Computed values

| Crystal | Space group | Case | Functional | Remark | Result | measured |
|---|---|---|---|---|---|---|
| Al3Ra | #63 | - | DFT-r2SCAN | - | total magnetic moment per atom 0.00 μB/atom | - |
| NaLi2Au2 | P4/mbm | - | DFT-r2SCAN | - | average volume per atom 17.5 Å³/atom | - |
| MOS structure with TaC gate, 1.8 nm HfO2 dielectric and 0.7 nm SiO2 interlayer (3 Ti in the capping plane, 3 N in the O plane) | - | - | DFT-PBE | - | W_sep 5.56 J m⁻² | - |
| Mo2CuN3 | #187 | (0001) surface plane | r2SCAN+rVV10 | - | surface energy per unit area 2.66 J m⁻² | - |
| SiMe(tBu)(iPr)(OMe), 240 °C | - | - | PySCF (B3LYP, small basis) | - | ETS on oxide 1.24 eV; energy change for the reaction on oxide -0.26 eV; log₁₀ S (selectivity for oxide) 5.80 | - |
| Ni4As5 | #187 | (0001) surface plane | RPBE | - | RPBE-calculated chlorine adsorption energy ΔE_Cl* -0.12 eV | - |
| Ti3CsS6 | #162 | (0001) surface plane | DFT-PBE | - | work function φ 1.90 eV | - |
| CuPt2Lu2 | #127 | - | DFT-r2SCAN | - | average volume per atom 19.6 Å³/atom | - |
| Lu2SiI2 | #166 | - | r2SCAN+rVV10 | - | energy barrier for interlayer sliding 1.17 meV/Å² | - |
| tetragonal palladium(II) fluoride | - | - | DFT-r2SCAN | - | total magnetic moment per atom 0.00 μB/atom | - |
| IF5 (iodine pentafluoride) | #79 | - | r2SCAN with spin-orbit coupling | - | valence-band-edge spin splitting calculated with r²SCAN 1 meV; Rashba spin-orbit coupling strength at the top of the valence band in r2SCAN 0.01 eV Å; CBM spin splitting (r2SCAN) 58 meV; valley splitting energy at the top of the valence band with the r2SCAN meta-GGA 0.000 meV | - |
| Ac2KTe3 | #164 | - | DFT-r2SCAN | - | total magnetic moment per atom 0.00 μB/atom | - |
| ThSi2-type BaGe2 | I41/amd | (114) surface | DFT-PBE | - | surface energy per unit area 0.53 J m⁻² | - |
| film of TiN 2 nm thick with calcium and sulfur co-segregated at its Σ5(210) grain boundaries | - | - | Our DFT code (PBE) with saddles | - | log10 of the time-to-failure (TTF) in h 0.92; Cu solution energy 0.741 eV; Em(Cu) 0.812 eV; grain boundary energy (GBE) 0.436 J m⁻² | - |
| InTlO2Cl2 | #13 | (010) surface plane | band alignment in G0W0 (on r2SCAN's bands) | - | quasiparticle ionisation energy (IE) from G_0W_0 8.74 eV; E_vac − E_CBM (G0W0, most stable face) 5.85 eV | - |
| Na/Pb co-doped SnSe (Na: 10^20 cm⁻³, Pb: 10^19.4 cm⁻³, growth temperature: 700 °C, anion share: 1) | - | - | HSE (33% exact exchange) defect energies in mass action | - | log10 of the hole concentration in cm⁻³ 20.04; log10(compensating charge concentration [cm^-3]) 17.03; supersaturation expressed as a chemical potential difference -0.0444 eV | - |
| PrCoAs2 | P21/m | - | DFT-r2SCAN | - | formation energy -0.89 eV per atom | - |
| WS2 grown in a hydrogen ambient (10^−3.5 bar, 600 °C, anion share 0.3) with Ta at a doping level of 10^20.7 cm⁻³ and given a post-growth anneal at 425 °C | - | - | VASP (PBEsol) | hydrogen from H2 or its compound with the anion, whichever gives it the lower chemical potential | log10 of the hole concentration in cm⁻³ 20.70; supersaturation expressed as a chemical potential difference 0.0162 eV | - |
| LaCa4O5 | #139 | - | DFT-r2SCAN | - | total magnetic moment per atom 0.00 μB/atom | - |
| Li2Ca4O5 | P-3m1 | - | DFT-r2SCAN | - | formation energy -2.87 eV per atom | - |
| AlZn2CuS4 | #62 | P(S) defect | r2SCAN+rVV10 | - | RT width of the acceptor PL band 0.24 eV; defect electron-phonon coupling strength (Huang-Rhys S) 4.8 | - |
| Bi2ZnBa2 | #72 | - | r2SCAN+rVV10 | - | average volume per atom 37.2 Å³/atom | volume = 36.96 Å³/atom (200 K, diffraction) |
| W2VB4 | #131 | - | DFT-r2SCAN | - | formation energy -0.52 eV per atom | - |
| Pb in a dilute Cu–Pb alloy at 320 °C and −1.5 GPa | - | - | VASP (PBE) | positive pressure is hydrostatic tension | solute–vacancy exchange barrier 0.136 eV; jump attempt frequency 1.67 THz; solute diffusion activation energy 1.37 eV; log₁₀ D_solute (cm²/s) -13.70 | - |